DFT results

Q: What does EAM (force field) give for CoCuPt8 intermetallic in Cmmm?
A: The lowest Γ-point phonon frequency excluding acoustic modes (imaginary reported as negative) is 65.67 cm⁻¹.

Q: What does B3PW91 give for Zn2SnSiP4 in I-4?
A: The theoretical bandgap energy is 2.43 eV.

Task: estimate the PBEsol result for rhombohedral Ni3Se2 in R32.
Answer: heat of formation -0.30 eV atom⁻¹
As measured, it has a formation enthalpy of -179.5 kJ/mol (298.15 K, direct reaction calorimetry).

Q: What does LDA give for Pb5Se4Te in C2/m (remark: doubtful: the gap is so narrow that the bands may be crossed or inverted)?
A: The theoretical direct band gap is 0.145 eV.

Task: estimate the HSE06 result for YCu3Zn2 intermetallic in Cmmm.
Answer: theoretical bandgap energy 0.00 eV

Task: estimate the revPBE0+SOC result for wolframite-type ScTaO4 in P2/c (+2% uniaxial strain along [100], other dimensions held).
Answer: theoretical direct band gap 6.516 eV

Task: estimate the r2SCAN result for the calcium copper fluoride CaCuF6 in R-3 (biaxially strained by +1.6% in the (0001) plane) (remark: without LO-TO splitting).
Answer: maximum zone-center phonon frequency (no LO-TO splitting) 568 cm⁻¹

Task: estimate the PBEsol result for the indium tantalum oxide InTaO4 in Cmmm (lattice fixed to that of GaTaO4) (remark: without LO-TO splitting).
Answer: maximum zone-center phonon frequency (no LO-TO splitting) 946 cm⁻¹
When unstrained InTaO4 (P2/c) is measured, the highest zone-centre phonon is 829 cm⁻¹ (powder, Raman scattering).

Task: estimate the optB88-vdW result for the yttrium hafnium zirconium phosphide Y4Hf3ZrP4 in C2/m.
Answer: density of states within about 0.4 eV of the Fermi energy 0.837 states/eV per atom

Task: estimate the r2SCAN result for GeS2 in I-42d.
Answer: crystal density 3.140 g/cm3, nearest-neighbor distance averaged over all atoms 2.227 Å, lattice parameter a 5.660 Å, c-axis lattice parameter 9.030 Å and average nearest-neighbor distance at the 4-coordinate Ge site 2.227 Å
When it is measured, a = 5.48, c = 9.143 Å (diffraction). When GeS2 (orthorhombic, Fdd2) is measured, the density is 2.94 g/cm³ (single crystal).

Task: estimate the SevenNet-l3i5 (machine-learned potential) result for Cu2GeS2Te in Imm2 (-2% strain applied along the [010] axis).
Answer: lowest Γ-point phonon frequency excluding acoustic modes (imaginary reported as negative) 63.18 cm⁻¹

Q: What does PBEsol give for Nb3WNi2Al6 in R3m?
A: The heat of formation is -0.45 eV atom⁻¹.